Simulation summary

| Formula | Symmetry | System | Functional | Volume [Å³ per atom] | expt. |
|---|---|---|---|---|---|
| TiSnSr2O6 | Fm-3m, #225 | at a pressure of 10 GPa | DFT (PBEsol) | 12 | - |
| TaAlPb2O6 | P4/mmm, #123 | - | MACE-MPA-0 (machine-learned potential) | 13 | - |
| HfGe2SiO8 | Pmmm | +0.5% uniaxial strain along [001] | DFT (PBEsol) | 10 | - |
| BiTiSc2O6 | R3, #146 | (11-20)-plane biaxial strain: +2.4% | DFT (PBEsol) | 13 | - |
| CdBiO2Cl | P21/m | -1% uniaxial strain along [001] | MACE-MPA-0+D3(BJ) (machine-learned potential) | 19 | unstrained CdBiO2Cl (P21/m): volume = 18.65 Å³/atom (293 K, diffraction) |
| CoAgO2 | R-3m, #166 | +1.5% uniaxial strain parallel to [0001] | r2SCAN meta-GGA | 11 | - |
| Zn3MgS4 | P3m1, #156 | (0001)-plane biaxial strain: +1.5% | DFT (PBE) | 22 | - |
| HfW2O6 | C2 | - | DFT (PBEsol) | 14 | - |